First-principles data

BiAsTe<sub>3</sub> [R3m] was studied in r2SCAN+D4, where its formation energy from the elements equals -0.10 eV/atom. In experiments on B2H6 (phase not stated), the density is 0.577 g/cm³ (90 K). Within r2SCAN+D4, B<sub>2</sub>H<sub>6</sub> [P2<sub>1</sub>/c] is found to have a ρ<sub>calc</sub> of 0.64 g/cm³ and an E<sub>compound</sub> − E<sub>competing</sub> phases of 8 meV/atom. B<sub>3</sub>O<sub>4</sub>F [Cmc2<sub>1</sub>] was studied in r2SCAN+rVV10, where its magnetic moment equals 0.00 μ_B/atom. MnTcF<sub>6</sub> [P4<sub>2</sub>nm] was studied in HSE06, where its calculated lowest direct bandgap equals 3.88 eV. RbCuAu<sub>2</sub>Te<sub>2</sub> [Cmme] was studied in HSE06 with spin-orbit coupling, where its calculated energy gap equals 0.94 eV. Within r2SCAN, KFe<sub>3</sub>S<sub>6</sub> [I4/mcm] is found to have a magnetic moment of 0.00 μ_B/atom. Ce<sub>2</sub>Mo<sub>3</sub>O<sub>10</sub> [I4/mmm] was studied in r2SCAN+U, where its formation energy from the elements equals -2.59 eV/atom. In the lab, ZrNi3 (P63/mmc) shows a volume of 13.13 Å³/atom (diffraction). Within PBE, ZrNi3 [Pm-3m] is found to have a cell volume per atom of 13.2 Å3/atom. Rb<sub>2</sub>Ni<sub>3</sub>As<sub>4</sub> [Fmmm] was studied in r2SCAN+rVV10, where its cell volume per atom equals 24.6 Å3/atom. NaLuSi<sub>2</sub>O<sub>6</sub> [C2/c] was studied in r2SCAN, where its cell volume per atom equals 12.2 Å3/atom. Within r2SCAN, CuNI [Pnnm] is found to have a relative mass taken up as O<sub>2</sub> in the first step of 1.6 %. Within r2SCAN, Li<sub>2</sub>HfO<sub>3</sub> [C2/c] is found to have a cell volume per atom of 9.9 Å3/atom. Within PBE, Li<sub>2</sub>Cu<sub>2</sub>HfS<sub>4</sub> [I-42m] is found to have a calculated energy gap of 2.22 eV. Within r2SCAN, CaMn3Ge4O12 [Im-3] is found to have a formation energy from the elements of -1.97 eV/atom. Within r2SCAN+U, Ni<sub>3</sub>MoO<sub>4</sub>(TeO<sub>3</sub>)<sub>2</sub> [P2<sub>1</sub>2<sub>1</sub>2<sub>1</sub>] is found to have a calculated lowest direct bandgap of 3.15 eV. RbSrBi [Pnma] was studied in HSE06, where its calculated energy gap equals 1.20 eV.